Calculated properties

formula  space group  system  expt.  theory  remark  cell volume per atom [Å^3/atom]
monoclinic PaOBr3  #12  -  volume 27.98 Å³/atom (diffraction)  CHGNet 0.3.0+D3(BJ) (machine-learned potential)  -  29.2
Fe7Co4Ni3  Pm  -  -  EAM (force field)  -  11.4
monoclinic SiS2  #5  -  SiS2 (I-42d): volume 21.34 Å³/atom (diffraction)  PBE+D3  -  25.6
rhombohedral Al2PBi  #166  +2.4% biaxial strain in the (0001) plane  -  PET-MAD-S 1.6 (machine-learned potential)  -  21.2
monoclinic ordered Cd0.25Hg0.25Zn0.5S  #8  at 6 GPa  -  GGA-PBE  -  21.3
CaCoSi2O6  C2/c  +2% uniaxial strain along [010]  unstrained CaCoSi2O6 (C2/c): volume 11.09 Å³/atom (diffraction)  GGA-PBEsol  -  11.0
Ga2NP  P3m1  -  -  GGA-PBE  -  16.1
rhombohedral YInGa2O6  #146  -  -  GGA-PBE  -  12.0
tetragonal GaSb  #119  at 1.5 GPa  -  GGA-PBEsol  -  22.3
monoclinic KSbO2  #15  -  -  SevenNet-0 (machine-learned potential)  doubtful: it relaxed to a cell whose proportions differ from the given one's by over 8%  20.3
monoclinic ordered Ta0.5Nb0.5N  #8  -  -  PET-OMAD-S (machine-learned potential)  -  11.3
In2PAs  Cm  +0.8% biaxial strain in the (001) plane  -  DFT-LDA  -  26.5
CoAg2Cu2  R3m  +1.5% biaxial strain in the (0001) plane  -  r²SCAN  -  14.2
orthorhombic Pb3S2Se  #63  -  -  GGA-PBE  doubtful: the cells may differ in a second way, such as a distortion that only some of them made, so their differences needn't come from the stated change  28.1
hexagonal ZnAg3  #194  -  -  r²SCAN  -  16.5
rhombohedral ordered Mg0.5Zn0.5SnO3  #146  -2% biaxial strain in the (0001) plane  -  GGA-PBE  -  11.5
WVO4  Cmmm  spins alternating (010) planes  -  GGA-PBE  -  10.8
ZrTiSiGe  Pmmm  +3% uniaxial strain along [001]  -  GGA-PBE  -  17.5
tetragonal ordered Mg0.5Zn0.5Te  #115  -  -  PET-OMat-S (machine-learned potential)  -  32.0
trigonal ordered GaTe0.5Se0.5  #164  +2.4% biaxial strain in the (0001) plane  -  PET-OMAD-S+D3(BJ) (machine-learned potential)  -  26.3
orthorhombic Pb3ZrTi2O9  #25  +0.75% uniaxial strain along [100]  -  GGA-PBEsol  -  13.3
trigonal MgZn2O3  #156  +1.5% biaxial strain in the (0001) plane  -  rigid-ion Morse (force field)  -  11.8
trigonal Si2CGe  #156  -3.6% uniaxial strain along [0001]  -  LAK  -  15.3
L10 AuCu  #123  +0.5% biaxial strain in the (001) plane  unstrained AuCu (P4/mmm): volume 14.39 Å³/atom (diffraction)  PET-OMat-S (machine-learned potential)  doubtful: it relaxed to a cell whose proportions differ from the given one's by over 8%  14.9